PET-OMat-S (machine-learned potential) run on In3Ni2 [#71] finished: average volume per atom = 18.6 Å^3/atom; vs measured: In3Ni2 (P-3m1): volume = 17.65 Å³/atom (diffraction)
r2SCAN run on ZnCd2C3N6 [C2/m], +2% biaxial strain in the (010) plane finished: calculated energy gap = 2.55 eV
SevenNet-0 (machine-learned potential) run on wurtzite manganese(II) oxide (remark: not the ground state; without LO-TO splitting) finished: ω_max(Γ) = 414 cm-1; vs measured: MnO (rock salt, paramagnetic, Fm-3m): highest zone-centre phonon = 267.8 cm⁻¹ (single crystal, 300 K, inelastic neutron scattering)
LDA run on BaPt3Ag2 [#191] finished: lowest ω_opt(Γ) (< 0 if imaginary) = 35.06 cm-1
WC run on TaCu3 [Pm-3m] finished: average volume per atom = 13.2 Å^3/atom
HSE06 run on MgGeZn2S2O2 [#25] finished: calculated energy gap = 2.53 eV
mBEEF run on YSc2In2N5 [#44] (remark: doubtful: it includes the strain energy of another functional's geometry) finished: E_f = -1.11 eV per atom
SevenNet-0 (machine-learned potential) run on NaIn3Sb2Te2 [#115] (remark: without LO-TO splitting) finished: ω_max(Γ) = 181 cm-1